TiPtAu [I4mm], (110) surface, 7.1 Å film / r²SCAN+SOC / calculated band-gap energy: 0.00 eV
monoclinic Ca2V2O7 [No. 12] / MVS / calculated band-gap energy: 3.81 eV [lab value: Ca2V2O7 (P-1): band gap = 2.67 eV (powder, UV-visible absorption edge)]
Ca9Te2SeC9 [P-62m] / DD-RSH-CAM / calculated band-gap energy: 2.01 eV
monoclinic HfTiSSe3 [No. 6], 2D form, 2-layer slab / N12 / calculated band-gap energy: 0.00 eV